compound & space group & case & method & result & lab value \\
\hline
Ti2VAl2 & Amm2 & - & GGA-PBEsol & calculated band gap 0.0 eV & - \\
Heusler MnCo$_2$Ge & - & +1.6% uniaxial strain along [111] & GGA-PBEsol & calculated band gap 0.0 eV & unstrained MnCo2Ge (L21 Heusler, Fm-3m): band gap = 0 eV (metallic, no gap) \\
CaFeMnP$_2$ & I$\bar{4}$m2, no. 119 & - & r²SCAN & density of states within about 0.2 eV of the Fermi level 0.805 states/eV per atom; shear modulus (Hill average) 76.47 GPa; Young's modulus (Hill average) 180.2 GPa; elastic constant C11 270.5 GPa; elastic constant C12 72.79 GPa; elastic constant C13 48.30 GPa & - \\
Ga$_3$AlP$_2$Bi$_2$ & P3m1, no. 156 & - & GGA-PBEsol & elastic constant C33 114.8 GPa; elastic constant C44 21.89 GPa; Poisson's ratio (Hill average) 0.306; longitudinal speed of sound in a polycrystal 3.921 km/s; transverse speed of sound in a polycrystal 2.073 km/s; elastic Debye temperature 234.5 K & - \\
Hg$_3$BeSeTe$_3$ & Pmm2, no. 25 & - & r²SCAN & volume 30 Å³ per atom & - \\
Y$_2$GeS & R$\bar{3}$m, no. 166 & - & HSEsol & calculated band gap 0.0 eV & - \\
yttrium hafnate (Y$_2$Hf$_2$O$_7$) & C2/m, no. 12 & - & BLYP & calculated smallest direct gap 4.633 eV & - \\
Zn5STe4 & R3m & - & r2SCAN0 & calculated band gap 2.4 eV & - \\